DyNiC2 (Amm2): theory against experiment

Volume
- calculated, r²SCAN: 12.01 Å³/atom
- calculated, PBE: 12.2 Å³/atom
- expt.: 12.00 Å³/atom (diffraction)